DFT results

Calculations on 2H-CuAlO$_{2}$ (under biaxial strain of -2% in the (0001) plane) with vdW-DF-C09 yield a computed band gap of 2.01 eV. With DFT (r2SCAN), we obtain for rhombohedral LaYAl$_{2}$O$_{6}$ (R32) an energy of formation of -3.66 eV/atom. With DFT-PBE, we obtain for Rh2Sn (Pnma) (+1% uniaxial strain along [010]) a density of states within about 0.4 eV of the Fermi level of 0.790 states/eV per atom, an energy relative to the unstrained cell of 0.449 meV/atom and a uniaxial stress, positive in tension of 1.056 GPa. Calculations on cubic BaTiO$_{3}$ (Pm$\bar{3}$m) (Pm-3m starting model) with SevenNet-0 (machine-learned potential) yield a volume of 13.1 Å³/atom. When it is measured, the volume is 13.14 Å³/atom (298 K, diffraction). With DFT-PBEsol, we obtain for rock-salt HfN (Fm-3m) a density of states within about 0.2 eV of the Fermi level of 0.298 states/eV per atom, a mean Fermi velocity of 11.06 10⁵ m/s, a shear modulus (Hill average) of 173.0 GPa, a Young's modulus (Hill average) of 433.8 GPa, an elastic constant C11 of 657.0 GPa and an elastic constant C12 of 112.0 GPa. When it is measured, the shear modulus is 174 GPa (rock salt), the Young's modulus is 411 GPa (rock salt), the C11 is 679 GPa (rock salt) and the C12 is 119 GPa (rock salt). Calculations on tetragonal Pb$_{2}$TiSnO$_{6}$ (P4mm) with DFT-PBEsol yield an energy of formation of -1.94 eV/atom. With DFT-PBEsol, we obtain for monoclinic CoGe (C2/m) (+1.2% biaxial strain in the (001) plane) a volume of 13.0 Å³/atom. Calculations on trigonal ordered Ge$_{0.25}$Si$_{0.75}$O$_{2}$ (P312) (P312 site ordering, fraction of unlike pairs = 38%) with DFT-PBEsol yield a density of 2.429 g/cm³, a mean distance to the nearest neighbour of 1.631 Å, a lattice constant a of 5.067 Å and a lattice constant c of 17.51 Å.